[DFT-r2SCAN] Ti₂In₂N (P-3m1): cell volume per atom = 16.4 Å³/atom
[r²SCAN+rVV10] orthorhombic barium silicide: cell volume per atom = 28.9 Å³/atom; vs experiment: volume = 29.03 Å³/atom (diffraction)
[DFT-r2SCAN] MoRu₄Ga₃ (I4/mmm): cell volume per atom = 13.8 Å³/atom
[vdW-DF3-opt2] BaRuB (P4/nmm): cell volume per atom = 25.5 Å³/atom